revPBE predicts that Ta3V3GaGe (space group #146) has a mean density of states in a window of roughly ±0.2 eV centred on E_F of 1.488 states/eV per atom.

PBE predicts that CoTi (space group #221) (constrained to the CoAl lattice) has a mean density of states in a window of roughly ±0.2 eV centred on E_F of 1.123 states/eV per atom, a mean Fermi velocity ⟨v_F⟩ of 3.489 10⁵ m/s and a spin polarization near E_F of 3.66 %.

vdW-DF-C09 gives SnZnS2 (space group #123) a mean density of states in a window of roughly ±0.2 eV centred on E_F of 0.207 states/eV per atom.

PBEsol gives V2O5 (space group Cmmm) (on the lattice of Ta2O5) a mean density of states in a window of roughly ±0.2 eV centred on E_F of 0.315 states/eV per atom.

WC predicts that LaReZn2 (space group P4/mmm) (remark: doubtful) has a mean density of states in a window of roughly ±0.2 eV centred on E_F of 0.561 states/eV per atom.

LDA gives inverse perovskite La3InN (biaxially strained by -3% in the (001) plane, cell otherwise fixed) a mean density of states in a window of roughly ±0.2 eV centred on E_F of 0.515 states/eV per atom.

PBEsol predicts that NbZr2CN2 (space group #71) (constrained to the HfZr2CN2 lattice) has a mean density of states in a window of roughly ±0.2 eV centred on E_F of 0.365 states/eV per atom.

PBE predicts that a free-standing 2D crystal of WTeSe6 has a mean density of states in a window of roughly ±0.2 eV centred on E_F of 0.606 states/eV per atom.

PBEsol gives PdNi2 (space group Immm) a mean density of states in a window of roughly ±0.2 eV centred on E_F of 1.625 states/eV per atom, a mean Fermi velocity ⟨v_F⟩ of 2.472 10⁵ m/s, a spin polarization near E_F of -80.61 % and a largest on-site spin moment of 0.702 Bohr magnetons.

rev-vdW-DF2 predicts that Hf3Se4Te2 (space group #164) has a mean density of states in a window of roughly ±0.2 eV centred on E_F of 0.186 states/eV per atom.

PBEsol predicts that HfZr2Ti2N5 (space group #160) ((0001) plane strained biaxially by +0.75%) has a mean density of states in a window of roughly ±0.2 eV centred on E_F of 0.380 states/eV per atom and a ⟨σ_∥⟩ (tension positive) of 3.538 GPa.

optB88-vdW predicts that NiAs-type NiBi (space group #194) (uniaxially strained by -1% along [0001]) has a mean density of states in a window of roughly ±0.2 eV centred on E_F of 0.670 states/eV per atom, a mean Fermi velocity ⟨v_F⟩ of 6.101 10⁵ m/s, an elastic strain energy of 0.414 meV atom⁻¹ and an axial stress under uniaxial loading (tensile positive) of -0.718 GPa.

In the lab, ZrRu (Pm-3m) at ambient pressure shows a melting point of 2403 K. PBEsol gives B2 ZrRu (2 GPa) a mean density of states in a window of roughly ±0.2 eV centred on E_F of 0.297 states/eV per atom and a melting temperature T_m of 2390 K.

PBE predicts that MnRh2Ti (space group Fm-3m) has a mean density of states in a window of roughly ±0.2 eV centred on E_F of 0.328 states/eV per atom, a spin polarization near E_F of -16.02 % and a largest on-site spin moment of 3.774 Bohr magnetons.

rev-vdW-DF2 predicts that TiReS3Se (space group #156) (6 GPa) has a mean density of states in a window of roughly ±0.2 eV centred on E_F of 0.747 states/eV per atom.

LDA predicts that Rh2Ni (space group #164) has a mean density of states in a window of roughly ±0.2 eV centred on E_F of 1.625 states/eV per atom, a mean Fermi velocity ⟨v_F⟩ of 3.418 10⁵ m/s, a spin polarization near E_F of -6.67 % and a largest on-site spin moment of 0.199 Bohr magnetons.

PBE gives YHfCu2Si4 (space group #99) a mean density of states in a window of roughly ±0.2 eV centred on E_F of 0.429 states/eV per atom.

r2SCAN predicts that Li2RhAl (space group #216) (uniaxially strained by +1.2% along [110]) has a mean density of states in a window of roughly ±0.2 eV centred on E_F of 0.315 states/eV per atom, a mean Fermi velocity ⟨v_F⟩ of 8.217 10⁵ m/s, an elastic strain energy of 0.678 meV atom⁻¹ and an axial stress under uniaxial loading (tensile positive) of 1.478 GPa.

PBE gives PtPdGe2 (space group #31) (7.5 GPa) a mean density of states in a window of roughly ±0.2 eV centred on E_F of 0.250 states/eV per atom.

PBEsol predicts that Sc2YN3 (space group #164) ((0001) plane strained biaxially by -1%) has a mean density of states in a window of roughly ±0.2 eV centred on E_F of 0.032 states/eV per atom, an elastic strain energy of 3.582 meV atom⁻¹ and a ⟨σ_∥⟩ (tension positive) of -4.545 GPa.

LDA gives Zr3STe5 (space group #156) ((0001) plane strained biaxially by -3%) a mean density of states in a window of roughly ±0.2 eV centred on E_F of 0.368 states/eV per atom.

MS2 gives In3Ge (space group #225) (remark: doubtful: the k-mesh, or the interpolation on it, may be too coarse) a mean density of states in a window of roughly ±0.2 eV centred on E_F of 0.399 states/eV per atom and a mean Fermi velocity ⟨v_F⟩ of 12.03 10⁵ m/s.

revPBE gives V6OsGe (space group #200) (under uniaxial strain of +3% in the [110] direction, other dimensions fixed) a mean density of states in a window of roughly ±0.2 eV centred on E_F of 0.891 states/eV per atom.

r2SCAN predicts that MgSn3 (space group P63/mmc) (on the lattice of ZnSn3) (remark: doubtful: the k-mesh, or the interpolation on it, may be too coarse) has a mean density of states in a window of roughly ±0.2 eV centred on E_F of 0.499 states/eV per atom.